{"compound": "ordered GeS₀.₅Se₀.₅", "space_group": "#31", "system": "lithium replacing germanium (next to 3 S), doped with 6.25% lithium", "method": "LDA", "calculated widest gap near the Fermi level [eV]": 0.933, "calculated gap between filled and empty levels [eV]": 0.000, "measured": "undoped GeS0.5Se0.5 (alloy, Pnma): band gap 1.38 eV (polarised absorption and photoreflectance)"}